Benchmark for beta-TiBr3 (P63/mcm)

Lattice constant a
- calculated, PBE+D3(BJ): 6.553 Å
- calculated, r²SCAN+D3(BJ): 6.608 Å
- expt.: 6.595 Å (powder)

Lattice constant c
- calculated, PBE+D3(BJ): 5.886 Å
- calculated, r²SCAN+D3(BJ): 5.902 Å
- expt.: 6.095 Å (powder)